1. Sr15AcBiHf15O48 (space group P1): r²SCAN0 volume 13.7 Å^3/atom
2. MoSeS (space group P-3m1), (0001) surface: r²SCAN+rVV10 surface energy σ 0.19 J m-2
3. AlSr4Ba2SiO9F (space group I-4): DFT-r2SCAN theoretical density 5.24 g/cm3, E_compound − E_competing phases -1 meV/atom, energy of cohesion 5.85 eV/atom
4. Pt4Fe5 (space group I4/mmm): DFT-r2SCAN bulk modulus K 208 GPa
5. Cs2BaZn4Ga4Sb8O32 (space group P-4): DFT-r2SCAN formation energy -1.79 eV/atom
6. Zn2CuNiMg2 (space group C2/m), (110) face: DFT-r2SCAN (remark: on (110), next to Mg and Zn) Ea(H2(g) dissociative adsorption, r2SCAN) 0.37 eV, r²SCAN transition state energy for dissociative chemisorption of H2 0.37 eV, final-state energy for H2 dissociation onto adjacent sites (r2SCAN) -0.58 eV
7. Na7O4H (space group Cmc2_1): r²SCAN+rVV10 calculated energy band gap 2.63 eV
8. Y2Po3 (space group Fddd): DFT-r2SCAN formation energy -1.38 eV/atom
9. Sn9Pd6Zr5 (space group P222_1), (100) face: DFT-r2SCAN surface energy σ 0.58 J m-2
10. Ga5Zn4CsTe3Se9 (space group P1): the study of doping limits (r²SCAN+rVV10, against HSE06's band edges) p-type doping limit above the VBM 0.97 eV, upper limit of the Fermi level under n-type doping, measured down from the CBM 0.82 eV, lower of the two doping limits, each measured into the gap from its band edge 0.82 eV
11. ZrMg22Y6 (space group R3m): DFT-r2SCAN shear elastic modulus 24 GPa, Young modulus 60 GPa
12. HgBa3Na2Po2Te2 (space group P4/nmm): DFT-HSE06 calculated min. direct gap 1.77 eV
13. InTl3Ca2N (space group R3m): DFT-r2SCAN volume 25.0 Å^3/atom
14. SnMgCaS4 (space group P4_122): r²SCAN+rVV10 formation energy -1.35 eV/atom
15. Ti7NiO16 (space group P2_1/m): DFT-r2SCAN formation energy -2.98 eV/atom
16. SnCa2GeTe4 (space group R-3m): DFT-r2SCAN theoretical density 5.17 g/cm3, E_compound − E_competing phases 82 meV/atom, energy of cohesion 3.51 eV/atom
17. Ca3VO4 (space group Pm-3m): r²SCAN+U calculated min. direct gap 3.23 eV
18. Zr8O3N9 (space group R-3), (40-41) face: DFT-r2SCAN ionisation energy 5.16 eV
19. nickeline (NiAs): DFT-r2SCAN volume 14.1 Å^3/atom [experiment: volume 14.07 Å³/atom (diffraction)]
20. Ag16BiAl7B8Se32 (space group P1): r²SCANh calculated band gap including spin-orbit coupling 1.58 eV, theoretical density 5.58 g/cm3, E_compound − E_competing phases 48 meV/atom
21. AlMg2LiTe4 (space group Pmn2_1): DFT-HSE06 calculated energy band gap 3.24 eV
22. AlAuPd2 (space group P4/nmm): DFT-r2SCAN volume 15.1 Å^3/atom
23. V2SiC (space group P6_3/mmc), (10-10) face: DFT-r2SCAN surface energy σ 2.05 J m-2
24. Ta2O5 (space group P4_2/mmc): DFT-r2SCAN volume 13.8 Å^3/atom [experiment: Ta2O5 (Pmmm): volume 12.73 Å³/atom (diffraction)]